The (20-21) surface of D019 ZrNi3 (space group P63/mmc) (no spin) was studied in r²SCAN, where its surface energy equals 2.4 J/m².

The (211) surface of ZrCuGa2 (space group P4/mmm) was studied in r²SCAN, where its surface energy equals 1.7 J/m².

A (110)-oriented surface of zinc-blende gallium bismide (space group F-43m) was studied in RPBE (remark: relaxed again to a volume 10% larger than its try's), where its adsorption energy of CO by RPBE equals -0.10 eV, its adsorption energy of COOH by RPBE equals 0.30 eV and its adsorption energy of CO less that of COOH by RPBE equals -0.40 eV.

In2CdGeAs4 (space group I-42m) was studied in r2SCAN+rVV10, for its lowest face, where its surface energy equals 0.70 J/m² and its ionisation energy of the face equals 5.08 eV.

A (001)-oriented surface of NbTiB2 (space group Amm2) was studied in r²SCAN, where its adsorption energy of F by r2SCAN equals -2.467 eV.

Sc6SbS5 (space group C2/m) was studied in r2SCAN+rVV10, where its bulk modulus equals 99 GPa.

TcHg7Cs8H8F48 (space group Cm) was studied in r²SCAN, where its formation energy equals -1.8 eV per atom.

MoZn6 (space group Fm-3m) was studied in r²SCAN, where its formation energy equals 0.0 eV per atom.

Within r²SCAN, CoRu6Ga (space group P4/mmm) is found to have an elongation of the equilibrium shape of 1, a flatness of the equilibrium shape of 1.039, a mean surface energy of the equilibrium shape of 2.17 J/m² and a formation energy of a 5 nm particle of 0.353 eV per atom.

Within HSE, thallium calcium chloride (space group Pnma) is found to have a computed band gap of 5.4 eV.

Within r2SCAN+rVV10, skippenite (Bi2TeSe2) (space group R-3m) is found to have a shear modulus of 20 GPa and a Young's modulus of 49 GPa.

In experiments on Mg0.25Zn0.75O (alloy, wurtzite, P63mc), the band gap is 3.8 eV (film, 300 K, optical absorption). Zn3MgO4 (space group Pmc21) was studied in HSE, where its computed band gap equals 3.0 eV.

Within r²SCAN, a (001)-oriented surface of lithium bichromate (space group C2/c) (ISPIN = 1) is found to have a surface energy of 0.3 J/m².

The (132) surface of Sc3IrO (space group Cmcm) was studied in r²SCAN, where its surface energy equals 1.4 J/m².

Sn3Ba2O8 (space group C2/m) was studied in r²SCAN, where its bulk modulus equals 106 GPa.

In the lab, PtAl2 (Fm-3m) shows a volume of 17.20 Å³/atom (diffraction). Within r2SCANh, fluorite-type platinum dialuminide is found to have a volume of 17 Å³ per atom.

As measured, Ba2OTe (P4/nmm) has a band gap of 2.93 eV (single crystal, optical absorption edge). Within HSE, Ba2OTe (space group P4/nmm) is found to have a computed band gap of 2.6 eV.

Pd on Ag's site in Ag3PS4 (space group Pmn21) was studied in r2SCAN, against HSE06's band edges, where its defect's donor level, below the conduction-band bottom equals 1.75 eV, its defect's deepest level, from the nearer band edge equals 0.95 eV and its dopant acceptor level above the valence-band top equals 1.29 eV.

Within r²SCAN, Sn2AgSb3 (space group Cc) is found to have a magnetic moment of 0.0 μB per atom.

Nb3AgO8 (space group P21/c) was studied in r²SCAN, where its energy of the cheapest swap of two unlike atoms equals 1.69 eV.

Measurements on Bi4Te3 (R-3m) find a volume of 34.22 Å³/atom (diffraction). pilsenite (Bi4Te3) (space group R-3m) was studied in vdW-DF-cx, where its volume equals 34 Å³ per atom.

Cd2SeS (space group P3m1) was studied in r2SCAN+rVV10, where its density equals 5.23 g/cm³, its energy above competing phases equals 7 meV/atom and its cohesive energy equals 2.86 eV/atom.

CdCu2O4 (space group I41/a) (gap: HSE06, wavelength: 589, thickness: 500) was studied in r2SCAN with independent particles and HSE06's gap, where absorption reaches 1 per μm (remark: 0.32 eV above the gap), where its photon energy at which absorption reaches 1 per μm equals 2.08 eV.

In the lab, AgInS2 (I-42d) shows a volume of 24.16 Å³/atom (diffraction). Within HSE06+D3, chalcopyrite silver indium disulfide (space group I-42d) is found to have a volume of 24 Å³ per atom.

Within r2SCAN+rVV10, Y4GeTe3 (space group Cmmm) is found to have a formation energy of -1.5 eV per atom.

RuMnCaGe2 (space group I-4m2) was studied in r²SCAN, where its surface energy of the lowest termination of the easiest face equals 0.77 J/m² and its work function of the lowest termination of the easiest face equals 2.48 eV.

Within r2SCAN with spin-orbit coupling, ScAsTe (space group Pnma) (temperature: 300, doping: 20) is found to have a conductivity mass with 10²⁰ electrons per cm³ at 300 K of 0.56 mₑ, a peak power factor with electrons at 300 K for 10 fs of 7.4 μW/(cm K²), a peak power factor with electrons at 300 K for 10 fs along the best axis of 8.4 μW/(cm K²), a conductivity mass with 10²⁰ holes per cm³ at 300 K of 0.39 mₑ, a peak power factor with holes at 300 K for 10 fs of 11.0 μW/(cm K²) and a peak power factor with holes at 300 K for 10 fs along the best axis of 15.1 μW/(cm K²).

The (210) surface of IrSbTe (space group P213) was studied in r²SCAN, where its surface energy equals 1.3 J/m².

Hf4N3 (space group C2/m) was studied in r²SCAN, where its bulk modulus equals 232 GPa.

Within HSE, Pb2K2O3 (space group I213) is found to have a computed least direct gap of 2.45 eV.

YNbO8Se2 (space group Cmce) was studied in r²SCAN, where its formation energy equals -2.1 eV per atom.

Within an optimally tuned hybrid (PBE-based, with a spin-orbit correction), HfAgCsSe3 (space group P21/m) is found to have a computed excess of the least direct gap over the band gap, by the optimally tuned hybrid of 0.07 eV.